Q: What does r2SCAN+rVV10 give for tetragonal NiCr8 (I4/mmm, tetragonal)?
A: The volume is 11 Å³/atom.

Task: estimate the HSE06+D3 result for monoclinic V2MgO2F8 (C2/m, monoclinic).
Answer: volume 14 Å³/atom

Q: What does PET-MAD-S 1.6 (machine-learned potential) give for BaAgN (C2/c)?
A: The volume is 23 Å³/atom.

Q: What does r2SCAN give for Sr4Bi2S (I4/mmm)?
A: The volume is 38 Å³/atom.

Q: What does PBEsol give for Al2B3P4As (R3m) (-2% biaxial strain in the (0001) plane)?
A: The volume is 15 Å³/atom.

Q: What does PBEsol give for rhombohedral GeSi5 (R32, rhombohedral)?
A: The volume is 21 Å³/atom.

Measurements on MgB4 (Pnma) find a volume of 9.04 Å³/atom (diffraction).
Q: What does PBEsol give for orthorhombic magnesium tetraboride (Pnma, orthorhombic)?
A: The volume is 9 Å³/atom.

Task: estimate the PET-OMat-S (machine-learned potential) result for InGa5P6 (Pmm2).
Answer: volume 22 Å³/atom

Q: What does MACE-MPA-0 (machine-learned potential) give for monoclinic Na3BrI2 (Cc, monoclinic)?
A: The volume is 42 Å³/atom.

Task: estimate the HSE12 result for tetragonal FeSc2Mg (P4/mmm, tetragonal) (+2% biaxial strain in the (001) plane).
Answer: volume 20 Å³/atom

Task: estimate the MACE-MPA-0 (machine-learned potential) result for cubic Al7Cd (Fm-3m, cubic).
Answer: volume 17 Å³/atom

Q: What does PBEsol give for rhombohedral SnAl2SrO6 (R32, rhombohedral)?
A: The volume is 10 Å³/atom.

Q: What does PBEsol give for tetragonal ScB4N5 (I-4, tetragonal)?
A: The volume is 7 Å³/atom.

Task: estimate the PBEsol result for orthorhombic Cu4Y3Ge4 (Immm, orthorhombic).
Answer: volume 17 Å³/atom

Task: estimate the r2SCAN+rVV10 result for rhombohedral SnPb2I6 (R-3m, rhombohedral).
Answer: volume 42 Å³/atom

When unstrained Ge (P43212) is measured, the volume is 20.45 Å³/atom (diffraction).
Task: estimate the MACE-MPA-0 (machine-learned potential) result for tetragonal germanium (P43212, tetragonal) (-0.5% biaxial strain in the (001) plane).
Answer: volume 22 Å³/atom

Q: What does PBEsol give for monoclinic RuMoTa4C2N4 (Cm, monoclinic)?
A: The volume is 11 Å³/atom.

Q: What does PET-OMAD-S+D3(BJ) (machine-learned potential) give for monoclinic C4S6 (P21/c, monoclinic) (at 3 GPa)?
A: The volume is 15 Å³/atom.

Q: What does PBEsol give for tetragonal Fe3YPb2O8 (P4/mmm, tetragonal) (remark: doubtful)?
A: The volume is 12 Å³/atom.

Task: estimate the r2SCAN result for Fe5Co6Ga (Immm).
Answer: volume 11 Å³/atom

Q: What does PBEsol give for orthorhombic Cu2LaAsP (Fmm2, orthorhombic)?
A: The volume is 17 Å³/atom.

Q: What does r2SCAN give for monoclinic Pb6STe5 (C2/m, monoclinic)?
A: The volume is 33 Å³/atom.

Task: estimate the MACE-MPA-0 (machine-learned potential) result for tetragonal Rh4HfLa2Ge3 (P-4m2, tetragonal).
Answer: volume 20 Å³/atom

In experiments on Bi2PbS4 (Pnma), the volume is 24.86 Å³/atom (diffraction).
Task: estimate the r2SCAN+rVV10 result for rhombohedral Bi2PbS4 (R-3m, rhombohedral).
Answer: volume 26 Å³/atom

In experiments on IrO2 (P42/mnm), the volume is 10.68 Å³/atom (diffraction).
Task: estimate the r2SCAN result for rutile iridium oxide.
Answer: volume 11 Å³/atom

When unstrained PdTi (Pm-3m) is measured, the volume is 16.08 Å³/atom (diffraction).
Task: estimate the SOGGA result for alpha-PdTi (-0.5% uniaxial strain along [001]).
Answer: volume 15 Å³/atom

Task: estimate the rev-vdW-DF2 result for monoclinic nitrogen (P21, monoclinic) (at 4 GPa).
Answer: volume 14 Å³/atom

As measured, FeY6Sb2 (P-62m) has a volume of 26.85 Å³/atom (diffraction).
Q: What does MACE-MPA-0 (machine-learned potential) give for hexagonal FeY6Sb2 (P-62m, hexagonal)?
A: The volume is 27 Å³/atom.

In the lab, unstrained CaAs (P-62m) shows a volume of 26.39 Å³/atom (diffraction).
Q: What does r2SCAN give for hexagonal CaAs (P-62m, hexagonal) (-0.5% uniaxial strain along [0001])?
A: The volume is 26 Å³/atom.

Task: estimate the HSE06 result for tetragonal Mo2PbSrO8 (I-4, tetragonal).
Answer: volume 15 Å³/atom

Q: What does PET-OMat-S (machine-learned potential) give for hexagonal MnZr3Sc3Sb2 (P-62m, hexagonal)?
A: The volume is 22 Å³/atom.

Task: estimate the rVV10 result for CSe2 (P42/mnm) (started as P42/mnm).
Answer: volume 29 Å³/atom